Relaxed structures from a DFT study of Cr on Al's site in AlF3 (R-3c)

They can include metastable forms and reference structures, such as a clean host or a free molecule. Learned potentials proposed many of the starting structures, and made any amorphous part.

A periodic cell (Al15CrF48, charge +3), relaxed in HSE06 with forces of up to 0.11 eV/Å left:
64
Lattice="-4.884 -8.4593 0 -9.768 0 0 -4.884 -2.8198 -8.323" pbc="T T T"
F -11.113 -8.137 -7.352
F -14.293 -9.87 -7.283
F -9.264 -9.937 -7.315
F -16.048 -8.059 -7.289
F -13.586 -7.445 -7.264
F -11.821 -5.641 -7.255
F -6.923 -5.582 -7.339
F -13.742 -3.895 -7.302
F -11.245 -3.201 -7.331
F -6.305 -3.057 -7.305
F -8.719 -7.424 -7.237
F -8.745 -3.853 -7.244
Al -14.649 -8.46 -6.236
Al -9.8 -8.355 -6.164
Al -12.094 -4.254 -6.162
Al -7.391 -4.303 -6.175
F -10.806 -9.521 -5.263
F -5.886 -4.591 -5.261
F -15.703 -9.486 -5.214
F -13.241 -8.848 -5.194
F -8.399 -8.806 -5.171
F -15.019 -7.049 -5.199
F -10.301 -6.996 -5.199
F -8.324 -5.412 -5.196
F -13.196 -5.259 -5.184
F -10.673 -4.496 -5.182
F -7.716 -2.858 -5.174
F -12.62 -2.808 -5.248
Al -17.091 -9.869 -4.163
Al -14.65 -5.64 -4.163
Al -9.766 -5.64 -4.162
Al -7.324 -1.41 -4.163
F -11.817 -8.421 -3.152
F -11.132 -2.472 -3.155
F -6.912 -8.471 -3.078
F -8.859 -6.783 -3.142
F -13.647 -6.688 -3.065
F -6.336 -6.021 -3.141
F -11.208 -5.867 -3.129
F -9.231 -4.283 -3.126
F -4.513 -4.23 -3.127
F -6.289 -2.43 -3.132
F -8.725 -1.758 -3.062
F -3.827 -1.794 -3.11
Al -12.142 -6.976 -2.15
Al -7.438 -7.026 -2.163
Al -9.731 -2.924 -2.161
Al -4.883 -2.82 -2.088
F -10.787 -7.428 -1.082
F -7.711 -5.638 -1.07
F -10.813 -3.855 -1.089
F -5.944 -3.835 -1.06
F -13.227 -8.222 -1.021
F -8.286 -8.079 -0.994
F -5.789 -7.384 -1.024
F -12.609 -5.697 -0.986
F -3.482 -3.218 -1.037
F -8.418 -3.142 -0.974
F -5.239 -1.409 -1.044
F -10.266 -1.342 -1.011
Cr -14.65 -8.459 -0.001
Al -12.208 -4.23 -0.002
Al -7.323 -4.23 -0.002
Al -4.881 0 -0.001

A periodic cell (Al15CrF48, charge -3, net moment 6 μB), relaxed in HSE06:
64
Lattice="-4.884 -8.4593 0 -9.768 0 0 -4.884 -2.8198 -8.323" pbc="T T T"
F -14.239 -9.882 -7.26
F -11.173 -8.153 -7.319
F -16.093 -8.11 -7.259
F -13.625 -7.39 -7.259
F -6.88 -5.615 -7.312
F -8.866 -3.956 -7.252
F -11.227 -3.178 -7.317
F -8.759 -7.217 -7.244
F -11.638 -5.726 -7.239
F -6.63 -2.995 -7.154
F -8.95 -9.627 -7.124
F -13.626 -4.352 -7.123
Al -14.651 -8.457 -6.247
Al -9.72 -8.427 -6.233
Al -12.204 -4.285 -6.228
Al -7.352 -4.214 -6.238
F -12.658 -2.796 -5.253
F -10.778 -9.553 -5.239
F -15.673 -9.505 -5.213
F -13.227 -8.815 -5.212
F -15.047 -7.042 -5.22
F -10.239 -7.028 -5.204
F -8.324 -5.344 -5.208
F -5.853 -4.555 -5.245
F -10.734 -4.534 -5.202
F -7.837 -2.879 -5.067
F -8.341 -8.66 -5.024
F -13.094 -5.358 -5.02
Al -14.65 -5.64 -4.163
Al -9.766 -5.64 -4.163
Al -12.208 -1.41 -4.163
Al -7.324 -1.41 -4.163
F -11.695 -8.4 -3.258
F -6.438 -5.921 -3.305
F -11.19 -2.619 -3.302
F -6.874 -8.483 -3.072
F -13.679 -6.724 -3.081
F -8.798 -6.745 -3.124
F -11.208 -5.935 -3.118
F -9.293 -4.252 -3.121
F -4.485 -4.237 -3.106
F -6.304 -2.464 -3.113
F -3.858 -1.774 -3.112
F -8.753 -1.726 -3.086
Al -12.18 -7.065 -2.087
Al -7.327 -6.995 -2.097
Al -9.812 -2.853 -2.092
Al -4.881 -2.822 -2.079
F -12.901 -8.284 -1.171
F -5.905 -6.927 -1.202
F -10.582 -1.653 -1.201
F -10.665 -7.323 -1.073
F -7.893 -5.553 -1.087
F -10.773 -4.063 -1.081
F -5.906 -3.889 -1.066
F -3.439 -3.17 -1.066
F -5.292 -1.397 -1.066
F -8.304 -8.101 -1.008
F -12.651 -5.664 -1.014
F -8.359 -3.126 -1.007
Al -12.208 -4.23 -0.001
Al -7.324 -4.23 -0.001
Cr -9.766 0 -0.002
Al -4.882 0 -0.001

A periodic cell (Al15CrF48, charge +3), relaxed in DD-RSH-CAM:
64
Lattice="-4.884 -8.4593 0 -9.768 0 0 -4.884 -2.8198 -8.323" pbc="T T T"
F -9.229 -10.036 -7.361
F -11.028 -8.067 -7.377
F -7.035 -5.52 -7.376
F -13.841 -3.908 -7.365
F -11.237 -3.336 -7.379
F -6.228 -2.978 -7.366
F -14.483 -9.889 -7.284
F -15.971 -7.89 -7.285
F -13.498 -7.601 -7.288
F -8.659 -7.521 -7.192
F -11.949 -5.659 -7.191
F -8.691 -3.741 -7.192
Al -14.65 -8.46 -6.243
Al -9.815 -8.288 -6.122
Al -7.448 -4.359 -6.121
Al -12.033 -4.273 -6.121
F -10.87 -9.435 -5.314
F -5.926 -4.698 -5.315
F -12.5 -2.785 -5.317
F -15.8 -9.323 -5.2
F -13.326 -9.023 -5.202
F -14.822 -7.03 -5.203
F -10.3 -6.955 -5.182
F -8.358 -5.444 -5.179
F -10.637 -4.518 -5.18
F -8.495 -8.875 -5.13
F -13.203 -5.12 -5.129
F -7.597 -2.921 -5.131
Al -14.65 -5.64 -4.162
Al -9.766 -5.64 -4.162
Al -12.208 -1.41 -4.163
Al -7.324 -1.41 -4.163
F -11.934 -8.358 -3.194
F -6.33 -6.16 -3.198
F -11.036 -2.404 -3.195
F -8.895 -6.762 -3.144
F -11.174 -5.836 -3.145
F -9.232 -4.325 -3.142
F -4.71 -4.25 -3.122
F -6.206 -2.256 -3.123
F -3.732 -1.956 -3.125
F -7.032 -8.495 -3.009
F -13.606 -6.582 -3.01
F -8.661 -1.844 -3.011
Al -7.498 -7.006 -2.204
Al -12.085 -6.922 -2.203
Al -9.717 -2.991 -2.203
Al -4.882 -2.82 -2.083
F -10.841 -7.539 -1.133
F -7.583 -5.62 -1.135
F -10.873 -3.757 -1.132
F -13.302 -8.298 -0.963
F -5.69 -7.371 -0.964
F -6.034 -3.678 -1.037
F -3.561 -3.388 -1.039
F -5.048 -1.39 -1.041
F -10.3 -1.243 -0.966
F -8.295 -7.944 -0.947
F -12.497 -5.759 -0.949
F -8.503 -3.212 -0.948
Cr -14.65 -8.458 -0.002
Al -12.208 -4.23 -0.001
Al -7.324 -4.23 -0.001
Al -4.882 0 -0.001

A periodic cell (Al15CrF48, charge +2, net moment 1 μB), relaxed in DD-RSH-CAM with forces of up to 0.14 eV/Å left:
64
Lattice="-4.884 -8.4593 0 -9.768 0 0 -4.884 -2.8198 -8.323" pbc="T T T"
F -9.387 -9.968 -7.338
F -14.43 -9.881 -7.283
F -11.069 -8.043 -7.34
F -15.99 -7.939 -7.286
F -13.528 -7.559 -7.286
F -7.04 -5.575 -7.337
F -13.687 -3.825 -7.308
F -11.186 -3.311 -7.335
F -6.25 -3.149 -7.326
F -8.675 -7.535 -7.238
F -11.94 -5.652 -7.232
F -8.686 -3.752 -7.235
Al -14.649 -8.459 -6.242
Al -9.798 -8.347 -6.162
Al -12.112 -4.256 -6.174
Al -7.391 -4.295 -6.177
F -10.855 -9.426 -5.269
F -5.941 -4.693 -5.265
F -12.496 -2.799 -5.265
F -15.768 -9.366 -5.2
F -13.304 -8.973 -5.2
F -8.458 -8.905 -5.178
F -14.876 -7.038 -5.203
F -10.187 -6.994 -5.188
F -8.382 -5.309 -5.193
F -13.243 -5.147 -5.167
F -10.744 -4.598 -5.183
F -7.599 -2.87 -5.168
Al -14.65 -5.64 -4.163
Al -9.766 -5.64 -4.163
Al -12.208 -1.41 -4.163
Al -7.324 -1.41 -4.163
F -11.932 -8.409 -3.157
F -6.289 -6.132 -3.159
F -7.035 -8.48 -3.061
F -8.787 -6.681 -3.142
F -13.59 -6.586 -3.061
F -11.15 -5.97 -3.132
F -9.345 -4.285 -3.137
F -4.655 -4.242 -3.122
F -11.074 -2.374 -3.148
F -6.227 -2.306 -3.125
F -8.676 -1.854 -3.056
F -3.764 -1.913 -3.126
Al -7.419 -7.023 -2.151
Al -9.733 -2.933 -2.163
Al -12.141 -6.984 -2.148
Al -4.882 -2.82 -2.083
F -10.846 -7.528 -1.09
F -7.592 -5.627 -1.094
F -10.857 -3.744 -1.087
F -13.281 -8.13 -1
F -8.345 -7.968 -0.99
F -5.845 -7.454 -1.018
F -12.491 -5.704 -0.988
F -6.004 -3.719 -1.039
F -3.542 -3.34 -1.039
F -8.463 -3.236 -0.986
F -5.101 -1.398 -1.043
F -10.145 -1.311 -0.987
Cr -14.651 -8.459 -0.001
Al -12.208 -4.23 -0.001
Al -7.324 -4.23 -0.001
Al -4.882 0 -0.001

A periodic cell (Al15CrF48, charge +1, net moment 2 μB), relaxed in DD-RSH-CAM with forces of up to 0.11 eV/Å left:
64
Lattice="-4.884 -8.4593 0 -9.768 0 0 -4.884 -2.8198 -8.323" pbc="T T T"
Al -12.209 -7.049 -8.31
Al -7.325 -7.049 -8.31
Al -9.767 -2.819 -8.31
Cr -4.881 -2.819 -8.31
F -14.405 -9.875 -7.27
F -9.417 -9.878 -7.269
F -16.002 -7.964 -7.268
F -11.1 -8.022 -7.301
F -13.55 -7.537 -7.271
F -7.04 -5.602 -7.301
F -13.614 -3.824 -7.271
F -11.164 -3.297 -7.302
F -6.27 -3.217 -7.271
F -8.677 -7.506 -7.242
F -11.93 -5.651 -7.24
F -8.694 -3.759 -7.241
Al -14.651 -8.459 -6.228
Al -9.776 -8.407 -6.193
Al -7.366 -4.264 -6.192
Al -12.16 -4.247 -6.193
F -15.75 -9.384 -5.186
F -10.855 -9.419 -5.226
F -13.299 -8.95 -5.189
F -8.429 -8.904 -5.165
F -14.9 -7.043 -5.187
F -10.111 -7.027 -5.182
F -13.264 -5.164 -5.164
F -8.394 -5.241 -5.18
F -5.95 -4.692 -5.226
F -10.799 -4.647 -5.18
F -12.496 -2.806 -5.226
F -7.607 -2.847 -5.166
Al -9.768 -5.639 -4.149
Al -4.883 -5.639 -4.149
Al -7.325 -1.409 -4.149
Al -2.441 -1.409 -4.149
F -7.038 -8.472 -3.071
F -11.928 -8.431 -3.132
F -13.585 -6.586 -3.072
F -8.736 -6.632 -3.118
F -6.271 -6.115 -3.134
F -11.142 -6.038 -3.118
F -9.425 -4.251 -3.116
F -4.634 -4.235 -3.11
F -11.106 -2.374 -3.132
F -6.235 -2.328 -3.109
F -8.68 -1.86 -3.073
F -3.784 -1.894 -3.111
Al -12.169 -7.015 -2.105
Al -7.375 -7.031 -2.106
Al -9.758 -2.871 -2.105
Al -4.883 -2.819 -2.069
F -10.839 -7.518 -1.057
F -7.604 -5.628 -1.057
F -10.858 -3.77 -1.056
F -13.264 -8.061 -1.027
F -8.37 -7.982 -0.996
F -5.92 -7.455 -1.026
F -12.494 -5.676 -0.998
F -5.984 -3.742 -1.027
F -8.434 -3.257 -0.998
F -3.532 -3.313 -1.029
F -10.118 -1.398 -1.028
F -5.129 -1.403 -1.028

A periodic cell (Al15CrF48, net moment 3 μB), relaxed in DD-RSH-CAM:
64
Lattice="-4.884 -8.4593 0 -9.768 0 0 -4.884 -2.8198 -8.323" pbc="T T T"
Al -12.209 -7.049 -8.31
Al -7.325 -7.049 -8.31
Al -9.767 -2.819 -8.31
Cr -4.883 -2.819 -8.31
F -14.387 -9.872 -7.267
F -16.009 -7.982 -7.265
F -11.116 -8.017 -7.29
F -13.562 -7.523 -7.268
F -7.037 -5.619 -7.289
F -11.152 -3.286 -7.292
F -9.393 -9.822 -7.212
F -8.679 -7.469 -7.242
F -11.896 -5.668 -7.241
F -13.575 -3.874 -7.214
F -8.726 -3.781 -7.242
F -6.333 -3.226 -7.214
Al -14.651 -8.459 -6.229
Al -9.763 -8.432 -6.21
Al -12.188 -4.247 -6.21
Al -7.351 -4.239 -6.21
F -15.741 -9.392 -5.189
F -10.856 -9.416 -5.21
F -13.296 -8.938 -5.193
F -14.913 -7.048 -5.19
F -10.086 -7.036 -5.186
F -8.397 -5.215 -5.183
F -10.818 -4.663 -5.183
F -5.952 -4.694 -5.21
F -12.494 -2.808 -5.21
F -8.412 -8.882 -5.144
F -13.252 -5.187 -5.14
F -7.632 -2.845 -5.143
Al -9.767 -5.639 -4.149
Al -4.883 -5.639 -4.149
Al -7.325 -1.41 -4.149
Al -2.441 -1.41 -4.149
F -11.902 -8.434 -3.154
F -6.282 -6.091 -3.158
F -11.122 -2.396 -3.154
F -7.04 -8.471 -3.088
F -13.582 -6.584 -3.088
F -8.716 -6.615 -3.115
F -11.137 -6.063 -3.114
F -9.448 -4.243 -3.112
F -4.622 -4.231 -3.107
F -6.238 -2.341 -3.105
F -8.678 -1.863 -3.088
F -3.793 -1.887 -3.108
Al -12.184 -7.039 -2.088
Al -7.346 -7.032 -2.088
Al -9.771 -2.846 -2.088
Al -4.883 -2.819 -2.068
F -13.201 -8.053 -1.084
F -10.808 -7.497 -1.056
F -5.959 -7.405 -1.084
F -7.638 -5.611 -1.056
F -10.855 -3.809 -1.055
F -10.141 -1.456 -1.086
F -8.382 -7.992 -1.005
F -12.496 -5.659 -1.008
F -5.972 -3.756 -1.03
F -8.418 -3.262 -1.008
F -3.525 -3.296 -1.033
F -5.148 -1.406 -1.031

A periodic cell (Al15CrF48, charge -1, net moment 4 μB), relaxed in DD-RSH-CAM:
64
Lattice="-4.884 -8.4593 0 -9.768 0 0 -4.884 -2.8198 -8.323" pbc="T T T"
F -14.392 -9.875 -7.271
F -11.113 -8.065 -7.341
F -16.01 -7.983 -7.273
F -13.557 -7.52 -7.273
F -7.026 -5.611 -7.321
F -11.167 -3.295 -7.327
F -8.68 -7.416 -7.239
F -11.791 -5.735 -7.204
F -8.775 -3.809 -7.229
F -6.437 -3.158 -7.178
F -9.269 -9.781 -7.148
F -13.572 -4.118 -7.108
Al -14.649 -8.458 -6.245
Al -9.753 -8.443 -6.23
Al -12.179 -4.28 -6.203
Al -7.341 -4.227 -6.225
F -5.909 -4.681 -5.253
F -15.743 -9.377 -5.206
F -10.86 -9.427 -5.226
F -13.299 -8.949 -5.214
F -14.893 -7.044 -5.218
F -10.116 -7.027 -5.216
F -8.372 -5.241 -5.191
F -10.772 -4.624 -5.191
F -12.491 -2.798 -5.234
F -8.415 -8.828 -5.093
F -7.669 -2.873 -5.097
F -13.162 -5.237 -5.032
Al -14.65 -5.639 -4.163
Al -9.766 -5.64 -4.163
Al -12.208 -1.41 -4.163
Al -7.324 -1.41 -4.163
F -6.37 -6.042 -3.293
F -11.863 -8.407 -3.228
F -11.116 -2.451 -3.232
F -7.04 -8.482 -3.091
F -8.759 -6.656 -3.135
F -13.623 -6.599 -3.072
F -11.16 -6.038 -3.134
F -9.415 -4.252 -3.109
F -4.638 -4.236 -3.107
F -6.233 -2.331 -3.111
F -8.671 -1.852 -3.099
F -3.788 -1.902 -3.119
Al -12.191 -7.052 -2.1
Al -7.353 -6.999 -2.122
Al -9.778 -2.837 -2.095
Al -4.883 -2.822 -2.08
F -5.959 -7.161 -1.218
F -10.262 -1.498 -1.178
F -13.094 -8.121 -1.147
F -10.756 -7.47 -1.096
F -7.74 -5.544 -1.122
F -10.852 -3.863 -1.086
F -5.975 -3.759 -1.052
F -3.522 -3.297 -1.052
F -5.14 -1.404 -1.054
F -8.365 -7.984 -0.999
F -12.506 -5.668 -1.005
F -8.418 -3.213 -0.985
Al -12.208 -4.23 -0.001
Al -7.324 -4.23 -0.001
Cr -9.766 0 -0.001
Al -4.882 0 -0.001

A periodic cell (Al15CrF48, charge -2, net moment 5 μB), relaxed in DD-RSH-CAM with forces of up to 0.11 eV/Å left:
64
Lattice="-4.884 -8.4593 0 -9.768 0 0 -4.884 -2.8198 -8.323" pbc="T T T"
F -11.2 -3.281 -7.351
F -14.394 -9.885 -7.258
F -11.095 -8.061 -7.348
F -16.013 -7.972 -7.26
F -13.547 -7.527 -7.263
F -7.006 -5.582 -7.345
F -8.682 -7.317 -7.21
F -11.761 -5.745 -7.205
F -8.857 -3.861 -7.209
F -9.049 -9.669 -7.079
F -13.612 -4.246 -7.082
F -6.631 -3.008 -7.078
Al -14.65 -8.459 -6.248
Al -9.73 -8.435 -6.223
Al -12.204 -4.274 -6.222
Al -7.364 -4.211 -6.221
F -10.86 -9.465 -5.264
F -5.907 -4.674 -5.261
F -12.527 -2.778 -5.265
F -15.761 -9.361 -5.218
F -13.311 -8.969 -5.22
F -14.875 -7.041 -5.225
F -10.15 -7.027 -5.204
F -8.371 -5.279 -5.203
F -10.774 -4.612 -5.204
F -8.43 -8.759 -4.984
F -13.136 -5.231 -4.983
F -7.734 -2.921 -4.984
Al -14.65 -5.64 -4.163
Al -9.766 -5.64 -4.163
Al -12.208 -1.41 -4.163
Al -7.324 -1.41 -4.163
F -11.798 -8.358 -3.341
F -6.396 -6.048 -3.343
F -11.102 -2.52 -3.341
F -7.004 -8.501 -3.061
F -8.758 -6.667 -3.122
F -13.625 -6.605 -3.065
F -11.16 -6.001 -3.123
F -9.381 -4.253 -3.121
F -4.657 -4.238 -3.1
F -6.221 -2.31 -3.105
F -3.771 -1.919 -3.108
F -8.671 -1.815 -3.061
Al -12.167 -7.068 -2.104
Al -7.328 -7.006 -2.103
Al -9.802 -2.844 -2.102
Al -4.881 -2.82 -2.077
F -12.9 -8.271 -1.247
F -5.92 -7.032 -1.244
F -10.483 -1.611 -1.246
F -10.674 -7.418 -1.117
F -7.771 -5.534 -1.121
F -10.849 -3.962 -1.115
F -5.984 -3.752 -1.062
F -3.518 -3.307 -1.065
F -5.137 -1.394 -1.068
F -8.332 -7.998 -0.974
F -12.526 -5.697 -0.98
F -8.436 -3.218 -0.978
Al -12.208 -4.23 -0.001
Al -7.324 -4.23 -0.001
Cr -9.766 0 -0.001
Al -4.882 0 -0.001

A periodic cell (Al15CrF48, charge -3), relaxed in DD-RSH-CAM:
64
Lattice="-4.884 -8.4593 0 -9.768 0 0 -4.884 -2.8198 -8.323" pbc="T T T"
F -14.346 -9.884 -7.275
F -11.12 -8.062 -7.325
F -16.021 -8.024 -7.278
F -13.573 -7.501 -7.285
F -6.992 -5.627 -7.318
F -11.17 -3.269 -7.328
F -9.252 -9.762 -7.197
F -8.687 -7.401 -7.25
F -11.814 -5.705 -7.24
F -13.581 -4.037 -7.176
F -8.779 -3.846 -7.247
F -6.445 -3.177 -7.207
Al -14.642 -8.467 -6.246
Al -9.744 -8.449 -6.235
Al -12.191 -4.262 -6.231
Al -7.342 -4.239 -6.232
F -10.834 -9.46 -5.235
F -15.722 -9.417 -5.211
F -13.274 -8.922 -5.216
F -14.927 -7.049 -5.221
F -10.116 -7.043 -5.209
F -8.366 -5.263 -5.204
F -5.915 -4.675 -5.237
F -10.785 -4.634 -5.207
F -12.516 -2.805 -5.239
F -8.386 -8.832 -5.123
F -13.194 -5.238 -5.102
F -7.682 -2.868 -5.124
Al -14.642 -5.647 -4.165
Al -9.759 -5.647 -4.166
Al -12.201 -1.418 -4.166
Al -7.317 -1.417 -4.165
F -11.837 -8.427 -3.206
F -6.322 -6.057 -3.225
F -11.132 -2.466 -3.213
F -7.002 -8.489 -3.094
F -8.731 -6.66 -3.124
F -13.604 -6.621 -3.091
F -11.153 -6.032 -3.128
F -9.4 -4.252 -3.122
F -4.591 -4.244 -3.109
F -6.244 -2.373 -3.115
F -3.797 -1.877 -3.121
F -8.685 -1.833 -3.094
Al -12.177 -7.056 -2.098
Al -7.327 -7.033 -2.099
Al -9.775 -2.847 -2.097
Al -4.876 -2.827 -2.084
F -5.941 -7.262 -1.15
F -13.072 -8.12 -1.121
F -10.74 -7.447 -1.083
F -7.704 -5.588 -1.091
F -10.831 -3.899 -1.083
F -3.497 -3.269 -1.052
F -10.276 -1.537 -1.134
F -5.173 -1.41 -1.056
F -8.351 -8.026 -1.005
F -12.528 -5.668 -1.012
F -5.946 -3.792 -1.046
F -8.4 -3.231 -1.004
Al -12.201 -4.237 -0.004
Al -7.318 -4.237 -0.004
Cr -9.761 -0.013 -0.006
Al -4.875 -0.007 -0.004

A periodic cell (Al15CrF48, charge -3, net moment 4 μB), relaxed in DD-RSH-CAM with forces of up to 0.10 eV/Å left:
64
Lattice="-4.884 -8.4593 0 -9.768 0 0 -4.884 -2.8198 -8.323" pbc="T T T"
F -14.356 -9.884 -7.275
F -11.114 -8.074 -7.335
F -16.02 -8.016 -7.276
F -13.567 -7.505 -7.279
F -6.98 -5.616 -7.331
F -8.755 -3.833 -7.252
F -11.163 -3.287 -7.322
F -9.229 -9.749 -7.152
F -8.683 -7.383 -7.238
F -11.775 -5.733 -7.218
F -6.414 -3.162 -7.197
F -13.564 -4.126 -7.12
Al -14.643 -8.465 -6.248
Al -9.741 -8.434 -6.225
Al -12.173 -4.289 -6.208
Al -7.33 -4.238 -6.234
F -5.892 -4.668 -5.256
F -15.726 -9.408 -5.211
F -10.838 -9.448 -5.227
F -13.278 -8.927 -5.215
F -14.918 -7.048 -5.223
F -10.134 -7.032 -5.21
F -8.359 -5.267 -5.206
F -10.762 -4.619 -5.196
F -12.51 -2.808 -5.238
F -8.393 -8.811 -5.092
F -7.669 -2.872 -5.125
F -13.153 -5.261 -5.045
Al -14.643 -5.647 -4.165
Al -9.759 -5.647 -4.165
Al -12.201 -1.418 -4.165
Al -7.317 -1.418 -4.165
F -6.365 -6.034 -3.285
F -11.849 -8.423 -3.206
F -11.125 -2.485 -3.239
F -7.008 -8.487 -3.093
F -8.757 -6.675 -3.135
F -13.627 -6.628 -3.074
F -11.16 -6.028 -3.125
F -9.385 -4.262 -3.121
F -4.6 -4.247 -3.107
F -6.24 -2.368 -3.116
F -3.792 -1.886 -3.12
F -8.681 -1.847 -3.103
Al -12.189 -7.057 -2.096
Al -7.345 -7.006 -2.122
Al -9.779 -2.861 -2.105
Al -4.876 -2.829 -2.083
F -5.956 -7.169 -1.208
F -10.293 -1.547 -1.179
F -13.104 -8.133 -1.134
F -10.763 -7.462 -1.079
F -7.744 -5.561 -1.113
F -10.835 -3.913 -1.093
F -5.952 -3.79 -1.051
F -3.499 -3.279 -1.054
F -5.163 -1.41 -1.056
F -8.357 -8.007 -1.009
F -12.539 -5.679 -1
F -8.405 -3.22 -0.996
Al -12.201 -4.238 -0.004
Al -7.317 -4.237 -0.004
Cr -9.759 -0.009 -0.004
Al -4.875 -0.008 -0.004

A periodic cell (Al15CrF48, charge +3, net moment 2 μB), relaxed in DD-RSH-CAM with forces of up to 0.26 eV/Å left:
64
Lattice="-4.884 -8.4593 0 -9.768 0 0 -4.884 -2.8198 -8.323" pbc="T T T"
Al -12.205 -7.051 -8.32
F -13.708 -3.803 -7.356
F -9.389 -9.928 -7.304
F -16.14 -8.227 -7.311
F -11.106 -8.06 -7.297
F -13.607 -7.618 -7.324
F -8.66 -7.511 -7.318
F -7.034 -5.668 -7.308
F -8.686 -3.801 -7.289
F -11.189 -3.337 -7.349
F -6.249 -3.196 -7.329
F -14.412 -9.899 -7.183
F -11.999 -5.671 -7.197
Al -9.776 -8.391 -6.177
Al -7.393 -4.291 -6.182
Al -14.43 -8.533 -6.071
Al -12.078 -4.266 -6.147
F -14.88 -7.036 -5.284
F -5.945 -4.682 -5.254
F -12.453 -2.773 -5.299
F -10.755 -9.462 -5.178
F -8.345 -8.853 -5.247
F -10.135 -7.004 -5.223
F -8.365 -5.286 -5.171
F -13.253 -5.11 -5.155
F -10.716 -4.593 -5.184
F -7.615 -2.823 -5.224
F -15.664 -9.343 -5.127
F -13.101 -8.856 -5.111
Al -14.649 -5.637 -4.162
Al -9.765 -5.643 -4.166
Al -2.444 -1.41 -4.157
Al -7.261 -1.441 -4.111
F -6.278 -6.183 -3.178
F -11.166 -6.001 -3.164
F -3.87 -1.889 -3.247
F -13.583 -6.652 -3.117
F -8.811 -6.69 -3.147
F -9.386 -4.286 -3.106
F -4.651 -4.274 -3.065
F -6.318 -2.466 -3.116
F -11.133 -2.401 -3.115
F -8.7 -1.851 -3.097
F -11.844 -8.478 -3.041
F -7.062 -8.502 -3.024
Al -12.143 -6.99 -2.15
Al -7.454 -7.014 -2.173
Al -9.746 -2.905 -2.143
Al -4.94 -2.779 -2.128
F -12.559 -5.593 -1.078
F -7.546 -5.618 -1.11
F -3.542 -3.087 -1.13
F -5.184 -1.303 -1.147
F -13.289 -8.084 -1.001
F -8.359 -7.921 -0.962
F -5.829 -7.476 -0.964
F -10.867 -7.397 -0.988
F -10.869 -3.786 -1.025
F -5.952 -3.687 -0.966
F -8.452 -3.248 -0.991
F -10.149 -1.355 -1.018
Al -2.611 -4.081 -0.172
Al -9.778 -8.456 -0.005
Cr -9.763 -0.004 -0.003

A periodic cell (Al15CrF48, charge -3, net moment 4 μB), relaxed in DD-RSH-CAM with forces of up to 0.12 eV/Å left:
64
Lattice="-4.884 -8.4593 0 -9.768 0 0 -4.884 -2.8198 -8.323" pbc="T T T"
F -14.373 -9.884 -7.259
F -11.105 -8.074 -7.348
F -16.025 -7.993 -7.262
F -13.561 -7.507 -7.266
F -6.991 -5.586 -7.342
F -11.205 -3.268 -7.35
F -8.692 -7.307 -7.219
F -11.748 -5.741 -7.211
F -8.859 -3.875 -7.217
F -9.046 -9.66 -7.091
F -13.606 -4.251 -7.091
F -6.634 -3.017 -7.092
Al -14.65 -8.459 -6.247
Al -9.731 -8.432 -6.223
Al -12.201 -4.275 -6.222
Al -7.366 -4.212 -6.222
F -10.85 -9.478 -5.264
F -5.9 -4.66 -5.261
F -12.543 -2.779 -5.266
F -15.751 -9.379 -5.218
F -13.298 -8.948 -5.221
F -14.898 -7.039 -5.228
F -10.16 -7.026 -5.206
F -8.365 -5.287 -5.204
F -10.769 -4.602 -5.205
F -8.417 -8.753 -4.998
F -13.137 -5.243 -4.995
F -7.745 -2.913 -5
Al -14.65 -5.64 -4.163
Al -9.766 -5.64 -4.163
Al -12.208 -1.41 -4.163
Al -7.324 -1.41 -4.163
F -11.786 -8.366 -3.325
F -6.395 -6.036 -3.331
F -11.115 -2.527 -3.327
F -6.989 -8.5 -3.06
F -8.763 -6.677 -3.121
F -13.631 -6.619 -3.065
F -11.167 -5.992 -3.121
F -9.372 -4.253 -3.12
F -4.633 -4.241 -3.097
F -6.234 -2.331 -3.104
F -3.78 -1.9 -3.107
F -8.682 -1.802 -3.061
Al -12.165 -7.067 -2.104
Al -7.331 -7.004 -2.103
Al -9.801 -2.848 -2.102
Al -4.882 -2.82 -2.078
F -12.897 -8.262 -1.233
F -5.925 -7.027 -1.235
F -10.486 -1.619 -1.235
F -10.673 -7.404 -1.108
F -7.783 -5.538 -1.114
F -10.839 -3.972 -1.107
F -5.971 -3.772 -1.059
F -3.507 -3.287 -1.064
F -5.158 -1.395 -1.066
F -8.327 -8.011 -0.975
F -12.54 -5.694 -0.983
F -8.427 -3.205 -0.978
Al -12.208 -4.23 -0.001
Al -7.324 -4.23 -0.001
Cr -9.766 0 -0.002
Al -4.882 0 -0.001
